Task: estimate the vdW-DF-cx result for SnGe (Imm2).
Answer: theoretical band gap 0.00 eV

Measurements on unstrained GaP0.5As0.5 (alloy, F-43m) find a band gap of 2.05 eV.
Task: estimate the GW (G₀W₀@PBE) result for tetragonal Ga$_{2}$PAs (P-4m2) ((100) in-plane biaxial strain of -0.5%).
Answer: theoretical band gap 1.78 eV

As measured, CsCu2Cl3 (Cmcm) has an optical gap of 4.33 eV (film, 90 K, optical absorption).
Q: What does GGA-PBEsol give for CsCu2Cl3 (Cmcm) (+1.5% biaxial strain in the (001) plane)?
A: The theoretical band gap is 1.93 eV.

Task: estimate the HSEsol result for KRbCu2O3 (R-3m).
Answer: theoretical band gap 0.00 eV

Q: What does GGA-PBEsol give for Hg2AsBr (P3m1) (on the lattice of Hg2AsCl)?
A: The theoretical band gap is 0.00 eV.

Task: estimate the PBE+D3 result for trigonal Ga$_{3}$P$_{2}$As (P3m1) (+1.6% biaxial strain parallel to (0001), zero out-of-plane strain).
Answer: theoretical band gap 1.12 eV

Q: What does DFT-LDA give for cubic HfZr$_{3}$Se$_{8}$ (hafnium zirconium selenide) (P-43m)?
A: The theoretical band gap is 0.40 eV.

Task: estimate the GGA-PBEsol result for hexagonal HfZrN$_{2}$ (hafnium zirconium nitride) (P-6m2) ((0001) in-plane biaxial strain of +1.5%).
Answer: theoretical band gap 0.00 eV

Task: estimate the HSE06@PBE result for Al4S3Se3 (P2/m).
Answer: theoretical band gap 1.29 eV

Task: estimate the GGA-PBE result for hexagonal AlCoGeN (P-6m2) (under 1.5 GPa).
Answer: theoretical band gap 0.00 eV

Measurements on LaLuO3 (perovskite, Pnma) find an optical gap of 5.6 eV.
Task: estimate the SCAN result for rhombohedral LaLuO$_{3}$ (lanthanum lutetium oxide) (R-3c).
Answer: theoretical band gap 4.47 eV

In the lab, NbReS4 (alloy, P-6m2) shows an optical gap of 1.03 eV (1 layer, FTIR absorption onset).
Task: estimate the optB88-vdW result for hexagonal NbReS$_{4}$ (niobium rhenium sulfide) (P-6m2) (under 6 GPa).
Answer: theoretical band gap 0.00 eV

Task: estimate the GGA-PBEsol result for a sheet of ZrSnSe$_{4}$ (zirconium tin selenide) (both in-plane lattice constants changed by +1.2%).
Answer: theoretical band gap 0.00 eV

Measurements on unstrained RuGe (B20 cubic, P213) find a band gap of 0.15 eV (ceramic, electrical resistivity).
Task: estimate the GW (G₀W₀@PBE) result for FeSi-type RuGe ((111) in-plane biaxial strain of +1%) (remark: doubtful: the step to a band edge, which was taken from another method's bands, may not hold here).
Answer: theoretical band gap 0.24 eV

Task: estimate the GGA-PBEsol result for rhombohedral ScLuO$_{3}$ (scandium lutetium oxide) (R-3c) (lattice parameters set to YLuO$_{3}$ values).
Answer: theoretical band gap 2.68 eV

Q: What does GFN1-xTB (tight binding) give for a sheet of PtSSe (both in-plane lattice constants changed by +1%)?
A: The theoretical band gap is 1.22 eV.